Computed values

Task: estimate the rev-vdW-DF2 result for ordered Sn₀.₅Ge₀.₅S₂ in P3̄m1.
Answer: a-axis length 3.563 Å and unit cell dimension c 11.65 Å

Measurements on Cs2O (R-3m) find a band gap of 1.65 eV (powder, 4.2 K, optical absorption).
Task: estimate the HSE06 result for dicesium oxide (Cs₂O) in R3̄m.
Answer: calculated largest spacing between adjacent energy levels near the Fermi level 1.370 eV and calculated gap between the highest occupied and lowest unoccupied levels 1.370 eV

Q: What does HSE06@PBE give for ordered In₀.₄Ga₀.₂Al₀.₄As in Cm?
A: The calculated minimum vertical band gap is 1.295 eV.

Q: What does PBE give for a neutral Na vacancy in NaSbO3 in Fd-3m (40-atom cell, from the pure elements)?
A: The formation energy is 4.0 eV.

Task: estimate the PBE result for Ga_Si in ordered Ge₁.₅Si₁.₅N₄ in R3 (site fraction 1/6).
Answer: total magnetization of the cell 0.999 Bohr magnetons and largest local magnetic moment (spin contribution) 0.098 Bohr magnetons

Q: What does PET-OMat-S (machine-learned potential) give for Au1 Pd2 Sn2 in P3m1?
A: The volume is 20 Å³/atom.

In experiments on ZrSe2 (P-3m1), the electron affinity is 5.02 eV ((001) face, photoemission threshold minus known band gap).
Q: What does HSE06@PBE give for the (100) surface of ZrSe2 in Pca21 (13.3 Å film)?
A: The electron affinity is 2.8 eV.

Q: What does PBEsol give for As5 Ga4 In2 Sb1 in Cm?
A: The bulk modulus B is 60 GPa.

Q: What does LDA give for neutral Va_Se (site 2 of 4) in Nb1 Se8 W3 in Pmm2 (supercell size: 24 atoms)?
A: The D(E) averaged from about 0.4 eV below to about 0.4 eV above E_F is 0.211 states/eV per atom.

Q: What does PBEsol give for a neutral Sb-on-Bi antisite (next to 3 Se and 3 Te) in a sheet of BiSbSeTe2 (20-atom cell)?
A: The calculated largest spacing between adjacent energy levels near the Fermi level is 0.772 eV and the calculated gap between the highest occupied and lowest unoccupied levels is 0.772 eV.

Q: What does PBEsol give for neutral Va_Cr in a sheet of Cr1 Ge1 Te3 (supercell size: 30 atoms) (remark: doubtful: the moment doesn't fit the electron count, so bands are partly filled on this k-mesh)?
A: The calculated gap between the highest occupied and lowest unoccupied levels is 0.000 eV.

Q: What does r2SCAN give for rhombohedral GaLaO₃?
A: The formation energy per atom is -3.0 eV/atom.